First-principles data

MnNiO2 (space group Cmmm, No. 65), at 8 GPa
functional: r2SCAN
total magnetic moment per atom: 1.22 μB per atom

Co4CuNb (space group F-43m, No. 216)
functional: LDA
total magnetic moment per atom: 0.46 μB per atom

GeMgMn (space group P4/nmm, No. 129)
functional: PBEsol
total magnetic moment per atom: 0.65 μB per atom

V2TiMoS8 (space group Pmm2)
functional: PBEsol+SOC
total magnetic moment per atom: 0.10 μB per atom

F6FeMg (space group R-3, No. 148)
functional: OFR2
total magnetic moment per atom: 0.50 μB per atom

CoKO2 (space group P4/nmm, No. 129), +2% biaxial strain in the (001) plane
functional: B3LYP
remark: not the ground state
total magnetic moment per atom: 1.00 μB per atom

rhombohedral O3V2, -2.4% biaxial strain in the (10-10) plane
functional: r2SCAN
total magnetic moment per atom: 0.80 μB per atom

Fe2RuZn3 (space group P4/mmm, No. 123), on the lattice of Fe2RuAl3
functional: PBEsol
total magnetic moment per atom: 0.82 μB per atom

Ga2NiS4 (space group C2/m, No. 12), -1.5% uniaxial strain along [010]
functional: PBE0
total magnetic moment per atom: 0.00 μB per atom

CoMn2Sn (space group F-43m, No. 216)
functional: r2SCAN
total magnetic moment per atom: 2.25 μB per atom
experimental value: saturation moment per atom 0.745 μB (polycrystal, 5 K, SQUID)

Co3Ni2Rh (space group P4/mmm, No. 123)
functional: HSE06
remark: doubtful: it relaxed to a cell whose proportions differ from the given one's by over 8%
total magnetic moment per atom: 1.44 μB per atom

S2V (space group P63mc, No. 186)
functional: optB88-vdW
total magnetic moment per atom: 0.19 μB per atom

LiMn3S4F2 (space group P-3m1), -1% uniaxial strain along [11-20]
functional: HSE06
total magnetic moment per atom: 1.20 μB per atom

CoNPdPt2 (space group P4/mmm, No. 123)
functional: r2SCAN
total magnetic moment per atom: 0.47 μB per atom

CoMn9Pt2 (space group P-3m1, No. 164)
functional: HSE06
remark: not the ground state; doubtful: the run may have ended in a false, metastable or unconverged electronic or spin state
total magnetic moment per atom: 1.11 μB per atom

Zr2VFe3 (space group R-3m)
functional: HSE06
remark: doubtful
total magnetic moment per atom: 0.75 μB per atom